First-principles data

[PBEsol] RbLaAu₂Br₆ in R3: calculated smallest direct gap = 0.216 eV
[TM] AgZn₂AlS₄ in I4̄2m, on the lattice of NaZn2AlS4: calculated smallest direct gap = 1.855 eV
[PBEsol] AlBP₂ in P3m1: calculated smallest direct gap = 1.228 eV
[DD-r2SCANH] Cd₄SnTe₅ in Imm2: calculated smallest direct gap = 2.041 eV
[PBEsol+D3(BJ)] BeCd₂Te₃ in P3m1, on the lattice of BeZn2Te3: calculated smallest direct gap = 1.554 eV
[PBEsol] CdHg₂ZnS₄ in Cm, -1.5% uniaxial strain along [100], other dimensions held: calculated smallest direct gap = 0.348 eV
[PBEsol+SOC] CsKBrI in R3m: calculated smallest direct gap = 3.362 eV
[HSE06] InBPSb in R3m, -1% uniaxial strain along [0001]: calculated smallest direct gap = 1.236 eV
[HSE06] CdZnSe₂ in P4̄m2, -1% biaxial strain in the (001) plane: calculated smallest direct gap = 1.812 eV [experiment: unstrained CdZnSe2 (alloy, F-43m): band gap 2.1 eV (experimental value quoted from Adachi's 2009 compilation)]
[r2SCAN+rVV10] 1T-GeS2 in P-3m1: calculated smallest direct gap = 1.498 eV
[WC] Mg₂SSe in P4̄m2: calculated smallest direct gap = 2.694 eV
[HISS] GaB₄P₄Sb in Imm2 (remark: doubtful): calculated smallest direct gap = 0.670 eV
[optB88-vdW] Ca4N2BrI in R-3m: calculated smallest direct gap = 2.440 eV
[HSE06] Ba₂AgAuSb₂ in Pc, +1% uniaxial strain along [100], other dimensions held: calculated smallest direct gap = 0.446 eV
[DD-RSH-CAM] sphalerite-type CdTe, +1% biaxial strain in the (110) plane: calculated smallest direct gap = 1.621 eV [experiment: unstrained CdTe (F-43m): band gap 1.47 eV (direct)]
[r²SCAN] ScInSe₂ in P6₃/mmc: calculated smallest direct gap = 1.088 eV
[HSE06] BaHfV₂O₈ in P3̄m1: calculated smallest direct gap = 4.723 eV
[HSE12] Na₂Pb₂S₃ in C2/m, +1.5% uniaxial strain along [001], other dimensions held: calculated smallest direct gap = 2.352 eV
[SCAN0] SnPtS4 in P-3m1, +3% uniaxial strain along [1-100]: calculated smallest direct gap = 2.926 eV
[evGW@r2SCAN] Cs₂MgSnTe₄ in I4̄2m: calculated smallest direct gap = 3.191 eV
[r2SCAN+rVV10] Pb₆SSeTe₄ in P3m1: calculated smallest direct gap = 0.847 eV
[LDA] Li₂Ba₂ZrS₅ in C2/m, +1% biaxial strain in the (001) plane, other dimensions held: calculated smallest direct gap = 1.199 eV
[DD-PBE0] CdZn₂STe₂ in I4̄m2, -3% uniaxial strain along [001]: calculated smallest direct gap = 1.751 eV
[HSE06] YScV₂O₈ in I4̄, +1.5% biaxial strain in the (001) plane: calculated smallest direct gap = 4.107 eV